Calculated properties

As measured, unstrained AlSb (F-43m) has a volume of 28.86 Å³/atom (diffraction). PBEsol gives cubic AlSb (+2% uniaxial deformation along [110]) a volume of 29 Å³/atom.